{"compound": "Ti₂W₃", "space_group": "C2/m", "method": "rev-vdW-DF2", "remark": "doubtful: it includes the strain energy of another functional's geometry", "formation energy [eV per atom]": -0.05}
{"compound": "Be6Te5Se", "space_group": "Cm", "method": "GGA-PBE", "formation energy [eV per atom]": -0.43}
{"compound": "Cd₂Zn₂SSe₃", "space_group": "Pm", "method": "GGA-PBE", "formation energy [eV per atom]": -0.67}
{"compound": "D023 zirconium trialuminide", "space_group": "I4/mmm", "measured": "formation enthalpy -206.4 kJ/mol (D023 tetragonal (tI16), 298 K, solution calorimetry in liquid Al)", "method": "GGA-PBE", "remark": "doubtful: it includes the strain energy of another functional's geometry", "formation energy [eV per atom]": -0.49}
{"compound": "Na3Pb2", "space_group": "Cmmm", "method": "LDA", "formation energy [eV per atom]": -0.15}
{"compound": "YLaGe₂O₇", "space_group": "C2", "method": "GGA-PBEsol", "formation energy [eV per atom]": -2.64}
{"compound": "NbWCr₂N₂", "space_group": "P4mm", "method": "MACE-MPA-0 (machine-learned potential)", "formation energy [eV per atom]": -0.50}
{"compound": "RhPd₂", "space_group": "C2/m", "method": "MACE-MPA-0 (machine-learned potential)", "formation energy [eV per atom]": 0.07}
{"compound": "La3LuO6", "space_group": "Cm", "method": "GGA-PBE", "formation energy [eV per atom]": -3.46}
{"compound": "Ni2GeSi", "space_group": "P21", "method": "GGA-PBEsol", "formation energy [eV per atom]": -0.34}
{"compound": "Zn₂GeSiN₄", "space_group": "Pc", "method": "PBE+D3", "remark": "doubtful: it includes the strain energy of another functional's geometry", "formation energy [eV per atom]": -0.52}
{"compound": "Ni3Al4", "space_group": "C2/m", "method": "r²SCAN", "remark": "doubtful: it includes the strain energy of another functional's geometry", "formation energy [eV per atom]": -0.38}
{"compound": "Mg3ZnF8", "space_group": "Immm", "method": "SevenNet-l3i5 (machine-learned potential)", "formation energy [eV per atom]": -3.27}
{"compound": "Ga₃Al₃P₂As₄", "space_group": "P3m1", "method": "SevenNet-l3i5 (machine-learned potential)", "formation energy [eV per atom]": -0.45}
{"compound": "B2CTe", "space_group": "P3m1", "system": "sheet, 1 layer", "method": "r²SCAN", "remark": "doubtful: it includes the strain energy of another functional's geometry", "formation energy [eV per atom]": 0.81}
{"compound": "β-yttrium disilicate", "space_group": "C2/m", "method": "LDA", "remark": "doubtful: it includes the strain energy of another functional's geometry", "formation energy [eV per atom]": -3.63}